Computed values

Compound & Symmetry & System & experiment & Theory & Remark & Result \\
\hline
monoclinic lanthanum tantalate & - & - & - & PBE0@PBE & - & calculated max. energy gap near E$_{F}$ 6.028 eV; calculated HOMO-LUMO gap 6.028 eV \\
Al$_{2}$GaP$_{2}$As & P3m1, no. 156 & (11$\bar{2}$0) surface, 5.9 Å thin film & - & r²SCAN & - & average nearest-neighbor distance 2.353 angstrom; slab thickness between the outermost nuclei 4.483 angstrom; minimum interatomic distance 2.313 angstrom \\
ZnSnN2 & P-6m2 & - & - & PBEsol & - & lattice parameter a 3.630 angstrom; c 4.487 angstrom; density 6.877 g/cm3; average nearest-neighbor distance 2.096 angstrom; minimum interatomic distance 2.096 angstrom \\
Ta$_{3}$Cu & Pm$\bar{3}$m, no. 221 & - & - & PBEsol & - & N(E) within ~0.2 eV of E$_{F}$ 1.160 states/eV per atom; mean carrier speed at the Fermi energy 3.829 10⁵ m/s \\
Ga4NP3 & P-4m2 & neutral P interstitial, 32-atom cell & - & PBEsol & - & total magnetization of the cell 0.995 Bohr magnetons; highest spin moment of any atom 0.417 Bohr magnetons \\
fcc elemental silver & - & (111) surface, 9.6 Å thin film & work function 4.6 eV (fcc, (111) face, 300 K, UPS secondary electron cutoff) & PBE & - & WF 4.50 eV \\
PtPdCu$_{2}$ & C2/m, no. 12 & - & - & SevenNet-l3i5 (machine-learned potential) & - & atomic volume 13.9 Å3/atom \\
BN & P3m1 & Zn substituting for B (site 1 of 2), under +1% of biaxial strain in the (0001) plane, 1 in 18 & - & rev-vdW-DF2 & - & lattice parameter a 2.536 angstrom; c 6.552 angstrom; average distance from the dopant site to its 3 nearest neighbors 1.884 angstrom; volume change per atom 1.126 % \\
CaZn2P2 & P-3m1 & (11-20) surface, 8.0 Å film & CaZn2P2 (P-3m1): ionisation energy 5 eV (powder, photoelectron yield spectroscopy) & PBEsol & - & VBM depth below vacuum 4.22 eV \\
TiGePTe$_{2}$ & R3m, no. 160 & atomically thin sheet, 2-layer slab & - & PBE+D3(BJ) & doubtful & WF 4.85 eV \\
Fe$_{7}$Pd & Im$\bar{3}$m, no. 229 & - & - & PBE & - & N(E) within ~0.4 eV of E$_{F}$ 0.842 states/eV per atom; spin polarisation near the Fermi level -33.26 %; highest spin moment of any atom 2.685 Bohr magnetons \\
NaAg$_{2}$SbS$_{4}$ & I$\bar{4}$2m, no. 121 & - & - & LDA & - & lattice parameter a 6.067 angstrom; c 10.30 angstrom; density 4.279 g/cm3; average nearest-neighbor distance 2.439 angstrom; minimum interatomic distance 2.369 angstrom \\